| compound | symmetry | system | method | remark | result | lab value |
|---|---|---|---|---|---|---|
| PbSnO3 | I4/mcm | -1.5% biaxial strain in the (001) plane | rMS-RPBEl | - | V/N 13.6 A^3/atom | unstrained PbSnO3 (Fd-3m): volume = 15.39 Å³/atom (diffraction) |
| PdMg₂O₃ | Immm, orthorhombic | - | TM | doubtful: a missing or small moment may come from starting with too little spin, or none | density of states within about 0.4 eV of the Fermi energy 0.486 states/eV per atom | - |
| Cs₂SCl₂Br₄ | I4/mmm, tetragonal | - | HLE16 | - | conduction-band effective mass 1.08 m₀ | - |
| AlTaCo₂ | P4/mmm, tetragonal | - | PET-OMat-S (machine-learned potential) | - | lowest Γ-point phonon frequency excluding acoustic modes (imaginary reported as negative) 137.8 1/cm | - |
| Cu₄CaSb₂ | P4₂/mnm, tetragonal | - | r²SCAN | - | V/N 18.1 A^3/atom | - |
| Al₂Ti₅CN₂ | R-3m, rhombohedral | - | r²SCAN+SOC | doubtful: it includes the strain energy of another functional's geometry | heat of formation -1.24 eV/atom | - |
| FeTi₂LaO₆ | R3, rhombohedral | - | OFR2 | - | net spin moment 0.30 μB/atom | - |
| YNi4Ga2Al | R-3m | - | SevenNet-0 (machine-learned potential) | - | K0 114 GPa | - |